DFT results

Crystal, Symmetry, System, Method, Volume per atom [Å^3/atom], experiment
BrCs2I5Sn, #107, -, PET-OMAD-S (machine-learned potential), 41.7, -
Cd2STe, R3m, -, DFT-PBEsol, 29.3, -
MgO2Zn, #187, -1.5% biaxial strain in the (10-10) plane, WC, 11.1, -
alpha-quartz SiO2, P3221, +3.6% biaxial strain in the (0001) plane, Tersoff (force field), 14.2, unstrained SiO2 (P3121): volume = 12.58 Å³/atom (diffraction)
L11 CuNi, -, -, vdW-DF-cx, 10.9, -
HfNb2O8V, #65, -, SevenNet-l3i5 (machine-learned potential), 12.2, -
YScGa2O6, P-3m1, -, CHGNet 0.3.0 (machine-learned potential), 12.1, -
O6PbSrZr2, #38, -, DFT-PBE, 14.7, -
CdF7Na2V, #74, -, PBE+U, 15.0, -
YScBN3, I4mm, -, DFT (LDA), 11.3, -
zincblende CTi, -, -, GFN1-xTB (tight binding), 12.0, CTi (Fm-3m): volume = 10.13 Å³/atom (diffraction)
w-BN, -, -, RPBE, 6.0, BN (F-43m): volume = 5.91 Å³/atom (diffraction)
PbMgSe2, R-3m, at 1 GPa, DFT-PBEsol, 23.9, -
In2AlPSb2, Cm, +1.6% biaxial strain in the (001) plane, PET-OMAD-S (machine-learned potential), 29.6, -
CuF2, #61, +0.5% uniaxial strain along [100], LDA+U, 10.0, unstrained CuF2 (P21/c): volume = 11.45 Å³/atom (diffraction)
CHfN2Nb2, #44, -, DFT-PBEsol, 11.0, -
BaPbSO6, F-43m, -, DFT-PBE, 15.8, -
NaCl-type SZn, -, -, DFT-PBEsol, 15.8, "SZn (10-layer polytype, P63mc): volume = 19.76 Å³/atom (diffraction)"
cubic perovskite LaO3Sc, #221, -, PET-OMat-S (machine-learned potential), 13.5, LaO3Sc (Pnma): volume = 13.31 Å³/atom (diffraction)
As2LaRu2, #139, -, PET-MAD-S 1.6 (machine-learned potential), 19.1, -
AsGa, -, +1% uniaxial strain along [110], bond-order (force field), 22.8, unstrained AsGa (F-43m): volume = 22.59 Å³/atom (diffraction)
VW, #65, -, DFT-PBEsol, 14.5, -
NTi, -, -, DFT-PBE, 9.6, volume = 9.49 Å³/atom (diffraction)
HfN, P63/mmc, -, DFT (LDA), 11.1, HfN (Fm-3m): volume = 11.53 Å³/atom (diffraction)